First-principles data

Compound, Space group, Method, K0 [GPa], experimental value
LaNiZn, P6̄2m, DFT-r2SCAN, 74, -
rhombohedral CaC₆, -, r2SCAN+rVV10, 173, "bulk modulus 119 GPa (rhombohedral, 300 K, synchrotron x-ray diffraction in diamond-anvil cell)"
Ca₃CdZnAs₂S₂, R3̄m, r2SCAN+rVV10, 62, -
AgTaMoS4, Cmcm, DFT-r2SCAN, 72, -
Tl₄Hf₃O₁₂, P1̄, DFT-r2SCAN, 145, -
RbTi₃N₄, R3̄m, DFT-PBEsol, 181, -
Sr₃AlN₃, C2/m, r2SCAN+rVV10, 88, -
CsLa2SbS2, P-3m1, r2SCAN+rVV10, 44, -
Ta₃WNi₂N, I4₁/amd, DFT-r2SCAN, 278, -
monoclinic thallium gallium disulfide, -, DFT-r2SCAN, 34, -
ZnBe2O3, Cmc21, DFT-r2SCAN, 197, -
CuInTiS₄, Imma, DFT-r2SCAN, 86, -
ZnAl₂GeAs₄, P4̄2m, DFT-r2SCAN, 73, -
Zr₃Ge₂Sb₄, Pmm2, DFT-r2SCAN, 100, -
NaAlZr₂N₄, Cmcm, r2SCAN+rVV10, 153, -
ZrTiIn₂, I4/mmm, DFT-r2SCAN, 98, -
AlTi₃₆N₄₀, P4̄, DFT-r2SCAN, 279, -
4H-indium arsenide, P6₃mc, r2SCAN+rVV10, 60, InAs (F-43m): bulk modulus 58 GPa
Ag₂SiSeS₂, Cmc2₁, DFT-r2SCAN, 56, -
NaYMnWO₆, P1̄, DFT-r2SCAN, 143, -
Cu2MgSiSe4, Pmn21, DFT-r2SCAN, 65, -
Ba₂CaH₆, Fm3̄m, DFT-r2SCAN, 25, -
Na₃VSe₄, I4̄2d, r2SCAN+rVV10, 27, -
ScCoC₂, P4/nmm, DFT-r2SCAN, 216, -